First-principles data

## CsHgMnCl5 [Imma]
r2SCAN+rVV10 results
largest atomic magnetic moment: 4.35 μB
saturation magnetic polarisation J_s: 0.00 T
energy change from FM to the most stable non-FM ordering: -44 meV per magnetic atom

## NaFeO2 (sodium ferrite) [I-4m2]
r2SCAN+U results
largest atomic magnetic moment: 3.68 μB
saturation magnetic polarisation J_s: 0.00 T
energy change from FM to the most stable non-FM ordering: -305 meV per magnetic atom
experiment: NaFeO2 (R-3m): saturation moment per atom 1.25 μB (in a saturating field, pulsed-field magnetization to 25 T); NaFeO2 (β, Pna21): ordered moment 4.2 μB (for Fe, 290 K)